Calculated properties

When VGa₄ (Im3̄m) (cell parameters taken from MnGa₄) is calculated with r2SCAN, the computed band-gap energy is 0.00 eV.
We ran r2SCAN0 on tristrontium tungstate (C2/m) ((010)-plane biaxial strain: +2%, cell clamped out of plane) and found that its computed band-gap energy is 5.41 eV.
When Hf3FeRh2 (P4/mmm) is calculated with PBEsol+SOC, the magnetic moment is 0.05 μB/atom.
When InNi₈CuSn₂ (P3m1) (cell parameters taken from PdNi₈CuSn₂) is calculated with PBEsol, the average DOS within approximately ±0.4 eV of the Fermi level is 0.811 states/eV per atom.
When Cs₃K₂AuBi₂ (R3̄m) ([0001]–[112̄0] shear strain: +3.6%) is calculated with PBEsol, the hole eff. mass (directional harmonic avg.) is 0.843 m_e, the strain energy Es is 0.778 meV per atom and the τ_shear is 0.173 GPa.
We ran GFN1-xTB (tight binding) on tungsten disulfide (P6̄m2) (biaxially strained by +1.5% in the (0001) plane) (remark: doubtful: it relaxed to a cell whose proportions differ from the given one's by over 8%) and found that its hole eff. mass (directional harmonic avg.) is 0.654 m_e, its strain energy Es is 5.585 meV per atom and its ⟨σ∥⟩ (tension positive) is 3.323 GPa. Experiment gives WS2 (single layer, P63/mmc) a hole mass of 0.39 m_e (monolayer, film, 300 K, parabolic fit of ARPES bands).
When NdNi₄Cu (Cmmm) (cell parameters taken from NdNi₄Si) is calculated with PBEsol, the average DOS within approximately ±0.2 eV of the Fermi level is 2.154 states/eV per atom, the spin polarization ratio near the Fermi energy is 73.26 % and the max. atomic spin moment ms is 2.894 μB.
When Ca2ZnWO6 (I4/m) (on the lattice of Sr2ZnWO6) is calculated with r2SCAN, the ⟨dNN⟩ is 2.062 Å and the mean distance between the calcium site and the 12 closest atoms is 2.830 Å.
We ran rev-vdW-DF2 on In2SeS (P-6m2) (+1% biaxial strain in the (0001) plane) and found that its computed band-gap energy is 0.24 eV.
We ran r2SCAN+rVV10 on HgClI (P2₁/m) and found that its formation energy is -0.69 eV/atom.
We ran PBEsol on MoRu₆ (C2/m) (biaxially strained by -2.4% in the (001) plane) and found that its average DOS within approximately ±0.2 eV of the Fermi level is 1.001 states/eV per atom, its strain energy Es is 30.22 meV per atom and its ⟨σ∥⟩ (tension positive) is -15.09 GPa.
We ran BLYP on ScRh₄Ga₃ (Pmmm) (remark: doubtful: it includes the strain energy of another functional's geometry) and found that its formation energy is -0.66 eV/atom.